As measured, unstrained InP (sphalerite, F-43m) has a band gap of 1.3 eV. zinc-blende InP (F-43m) (+1% uniaxial strain along [111]) was studied in GW (G0W0@PBE), where its theoretical minimum direct band gap equals 1.216 eV.
Within PBE, GaAlAs$_{2}$ (No. 156) ((0001) plane strained biaxially by -1.5%) is found to have a theoretical minimum direct band gap of 0.946 eV.
Within HSE06@PBE, CdPSe3 (R-3) (-2% biaxial strain in the (0001) plane) is found to have a theoretical minimum direct band gap of 2.505 eV.
Cs2ClBr (P4/mmm) (-3% biaxial strain in the (001) plane) was studied in GW (G0W0@PBEsol), where its theoretical minimum direct band gap equals 7.099 eV.
Within PBEsol, Ba$_{2}$SnTiO$_{6}$ (No. 123) ((110) plane strained biaxially by +1%) is found to have a theoretical minimum direct band gap of 1.997 eV.
Ti$_{2}$Pt$_{2}$SiGe (No. 115) (under uniaxial strain of -3.6% in the [100] direction, other dimensions fixed) was studied in GW (G0W0@PBEsol), where its theoretical minimum direct band gap equals 1.125 eV.
Within HSE06@PBE, NaLaSn2O6 (Fm-3m) (at 5 GPa) is found to have a theoretical minimum direct band gap of 3.858 eV.
Within HSE06+D3(BJ)-ATM, Sr$_{2}$TiSnO$_{6}$ (No. 25) (P = 5 GPa) is found to have a theoretical minimum direct band gap of 4.269 eV.
Experiment gives unstrained SiC (cubic, F-43m) a smallest direct gap of 6.0 eV (300 K). 39R-SiC ((11$\bar{2}$0) plane strained biaxially by +1.5%) was studied in SCAN, where its theoretical minimum direct band gap equals 3.288 eV.
Within GW (G0W0@PBE), AlBN2 (Amm2) is found to have a theoretical minimum direct band gap of 4.228 eV.
Within HSE06, In$_{2}$AlP$_{3}$ (No. 156) is found to have a theoretical minimum direct band gap of 2.099 eV.
PbZrBr$_{6}$ (No. 149) was studied in rev-vdW-DF2, where its theoretical minimum direct band gap equals 2.584 eV.
Within revPBE, Sc$_{2}$Ga$_{2}$Al$_{3}$N$_{7}$ (No. 8) (-3.6% (001) biaxial strain, out-of-plane dimension fixed) is found to have a theoretical minimum direct band gap of 2.444 eV.
Zn$_{4}$Se$_{3}$Te (No. 25) was studied in PBE0, where its theoretical minimum direct band gap equals 2.418 eV.
Within PBE0@PBE, Ga$_{5}$AlP$_{3}$As$_{3}$ (No. 6) ((010) plane strained biaxially by +1.2%) is found to have a theoretical minimum direct band gap of 2.199 eV.
Within HSE06@PBE, AgBaF$_{3}$ (No. 221) is found to have a theoretical minimum direct band gap of 4.080 eV.
Experiment gives Ga2AlN3 (alloy, P63mc) a band gap of 4.09 eV (film, photoluminescence peak). Ga$_{2}$AlN$_{3}$ (No. 36) ((001) plane strained biaxially by -2.4%) was studied in LDA, where its theoretical minimum direct band gap equals 2.718 eV.
Within optB88-vdW, Cs$_{2}$SnPbCl$_{6}$ (No. 123) ((001) plane strained biaxially by +2%) is found to have a theoretical minimum direct band gap of 1.435 eV.
Within HSE06@PBE, CsInCl$_{2}$ (No. 63) is found to have a theoretical minimum direct band gap of 2.678 eV.
LaAl$_{3}$O$_{6}$ (No. 146) was studied in GW (G0W0@PBE), where its theoretical minimum direct band gap equals 6.592 eV.
Experimentally, MgZnO2 (alloy, P63mc) has a band gap of 4.5 eV (film). Within HSE06@PBE, MgZnO$_{2}$ (No. 115) is found to have a theoretical minimum direct band gap of 3.597 eV.
Within PBEsol+D3(BJ)-ATM+SOC, a two-dimensional (2D) nanosheet of In$_{2}$SeS is found to have a theoretical minimum direct band gap of 1.778 eV.
As measured, WMoS2Se2 (alloy, P63/mmc) has an optical gap of 1.74 eV (nanostructure, UV-Vis absorbance). WMoS$_{2}$Se$_{2}$ (No. 156) was studied in HSE06, where its theoretical minimum direct band gap equals 1.966 eV.
CuInGeSe$_{4}$ (No. 82) ((001) plane strained biaxially by +1%) was studied in PBEsol, where its theoretical minimum direct band gap equals 0.639 eV.